Task: estimate the HSE06 result for tetragonal Cs2GeCl4Br2 (space group I4/mmm).
Answer: lattice constant a 7.609 Å, lattice constant c 10.48 Å, density 3.504 g/cm³, mean distance to the nearest neighbour 2.672 Å and shortest distance between two atoms 2.309 Å

Q: What does r2SCAN give for K substituting for Cs in CsAgCl3 (space group I4/mmm) (1 in 6) (remark: doubtful: the cell, or its vacuum, may be too small for this result)?
A: The mean distance from the doped site to its 12 nearest neighbours is 3.606 Å.

Task: estimate the PBEsol result for the (100) surface of Y3Ir (space group Pnma) (7.2 Å film).
Answer: computed band gap 0.00 eV
In experiments on bulk Y3Ir (Pnma), the band gap is 0 eV (metallic, no gap).

Task: estimate the PBEsol+D3(BJ) result for a (100)-oriented orthorhombic ZnP2 surface (space group Pna2_1) (9.2 Å thick film).
Answer: surface energy 0.94 J/m2

Task: estimate the PBEsol result for tetragonal W2Rh9Zn (space group P4/mmm).
Answer: bulk modulus 280 GPa

Q: What does PBEsol give for triclinic Au2Al2STe3 (space group P1)?
A: The mean electron effective mass is 0.34 m_e.

Task: estimate the HSE06 result for a Hg atom occupying an Ag lattice site (Hg(Ag)) (5-fold site) in trigonal Ag2HPO4 (space group P3_112) (site fraction 1/6).
Answer: computed widest gap near the Fermi level 2.094 eV and computed gap between filled and empty levels 0.000 eV

Q: What does PET-OMat-S (machine-learned potential) give for a neutral Cu vacancy (6-fold site) in LaCu7O12 (space group Im-3) (40-atom cell, from the pure elements)?
A: The formation energy is 3.46 eV.

Q: What does r2SCAN+D3(BJ)-ATM give for a neutral Cl vacancy (site 1 of 3) in CsAlCl4 (space group Pnma) (24-atom cell, from the pure elements)?
A: The formation energy is 4.25 eV.

Task: estimate the HSE06 result for a (001)-oriented orthorhombic HfRhSi surface (space group Pnma) (11.1 Å thick film).
Answer: work function 3.71 eV

Task: estimate the r2SCAN result for Ga substituting for Al (next to 9 Al, 2 Mo and 3 Ru) in MoRuAl4 (space group Cmmm) (1 in 24).
Answer: density of states within about 0.4 eV of the Fermi level 0.809 states/eV per atom

Q: What does MS-PBEl give for a (0001)-oriented rhombohedral PtPd3Bi8 surface (space group R-3) (11.7 Å thick film) (remark: doubtful: it includes the strain energy of another functional's geometry)?
A: The surface energy is 0.74 J/m2.

Q: What does HSE06 give for Sr2B4SnPbS12 (space group P-1) (remark: doubtful: it includes the strain energy of another functional's geometry)?
A: The energy of mixing from SrB2PbS6 and SrB2SnS6 in the R-3 structure is -1.125 meV/atom.

Q: What does PBEsol give for cubic Np4SO3 (space group Pm-3m)?
A: The formation energy is -1.74 eV/atom.

Task: estimate the r2SCAN+SOC result for a neutral Mg-on-Rh antisite (site 4 of 4) in Mg3LaRh8 (space group Cm) (36-atom cell).
Answer: density of states within about 0.4 eV of the Fermi level 0.770 states/eV per atom

Task: estimate the HSE06 result for a (110)-oriented orthorhombic BiAsSe surface (space group Pnma) (5.2 Å thick film).
Answer: computed band gap 1.52 eV